First-principles data

Within r2SCAN, MoRh2Pt (Pmm2, No. 25) (+2.25% uniaxial strain along [010]) is found to have a lattice constant a of 2.736 Å, a lattice parameter b of 4.471 Å, a lattice parameter c of 4.787 Å, a crystal density of 14.09 g/cm³, an average distance from each atom to its closest neighbor of 2.716 Å and a d_min(Mo–first shell) of 2.706 Å.

Cr3C2 (Cmcm, No. 63) was studied in r2SCAN, where its V/N equals 9 Å³ per atom. As measured, Cr3C2 (Pnma) has a volume of 8.98 Å³/atom (diffraction).

Within rigid-ion Morse (force field), tetragonal CaTiO3 (-0.75% uniaxial strain along [110]) is found to have a strain energy per atom of 0.436 meV atom⁻¹ and a longitudinal stress in uniaxial tension (+) or compression (−) of -1.657 GPa.

BaTeH6 (C2, No. 5) was studied in r2SCAN, where its average electron effective mass equals 0.32 m₀.

Within rVV10, Ti2Sn2S7Se (P3m1, No. 156) is found to have a V/N of 22 Å³ per atom.

WCo2Cu (I4/mmm, No. 139) was studied in MACE-MPA-0 (machine-learned potential), where its elastic constant C44 equals 155.5 GPa, its polycrystalline Poisson's ratio ν (Hill average) equals 0.316, its longitudinal wave velocity of the polycrystalline aggregate equals 5.516 km s⁻¹, its v_t (polycrystal) equals 2.862 km s⁻¹ and its Debye temperature Θ_D from the average sound velocity equals 416.4 K.

Within r2SCAN, Rb2CdZnF6 (Fm-3m) is found to have an average electron effective mass of 0.45 m₀.

ZnTe (P63mc, No. 186) (+1% biaxial strain in the (0001) plane) was studied in PBEsol, where its V/N equals 28 Å³ per atom. When unstrained ZnTe (F-43m) is measured, the volume is 28.22 Å³/atom (diffraction).

Within GFN1-xTB (tight binding), ordered Ge0.5Si0.5C (R3m, No. 160) is found to have a V/N of 13 Å³ per atom.

SrCu2SiTe4 (I222, No. 23) was studied in LDA, where its V/N equals 26 Å³ per atom.

Within PET-OMAD-S (machine-learned potential), Hf3NbCN3 (Amm2, No. 38) (-1% biaxial strain in the (001) plane) is found to have a V/N of 11 Å³ per atom.

Within PBEsol, Ba3Mn2FeO9 (P3m1) (+1.5% biaxial strain in the (0001) plane) is found to have a V/N of 12 Å³ per atom.

Within OFR2, CuGaAs2Se6 (P-31c, No. 163) (remark: doubtful: it includes the strain energy of another functional's geometry) is found to have an E_form of -0.1 eV per atom.

V5Pt7 (C2/m) was studied in PET-OMat-S (machine-learned potential), where its V/N equals 15 Å³ per atom.

wurtzite HgSe was studied in PBEsol, where its E_form equals -0.2 eV per atom. Experimentally, HgSe (F-43m) has a formation enthalpy of -43.3 kJ/mol.

Within MACE-MPA-0 (machine-learned potential), MgHfPb2O6 (F-43m, No. 216) is found to have a minimum optical phonon frequency ω_min at the Γ point (imaginary modes negative) of -271.1 cm^-1.

Within HSE06, Mg2PbCl6 (P-31m, No. 162) (-1.5% biaxial strain in the (0001) plane) is found to have a calculated energy band gap of 5.2 eV.

Within r2SCAN, CeAsSb (P4/nmm, No. 129) (on the lattice of UAsSb) is found to have a calculated energy band gap of 0.0 eV.

CoAu2Ga2 (P3m1, No. 156) was studied in PET-OMat-S (machine-learned potential), where its E_form equals -0.1 eV per atom.

TiMoNiAl5 (Pmm2, No. 25) was studied in r2SCAN-L, where its density of states within about 0.2 eV of the Fermi energy equals 0.577 states/eV per atom.

IrCo2AgAl4 (C2/m, No. 12) (C2/m order) was studied in PBEsol, where its calculated energy band gap equals 0.0 eV.

Within HSE06, CuAgBiF8 (Cm, No. 8) is found to have a calculated energy band gap of 1.5 eV.

Within r2SCAN+SOC, RbUO3Cl (P21/m) (+3% uniaxial strain along [100]) is found to have a V/N of 22 Å³ per atom. In the lab, unstrained RbUO3Cl (P21/m) shows a volume of 20.88 Å³/atom (296 K, diffraction).

Within AM05, CsIF6 (R-3m, No. 166) is found to have a V/N of 21 Å³ per atom.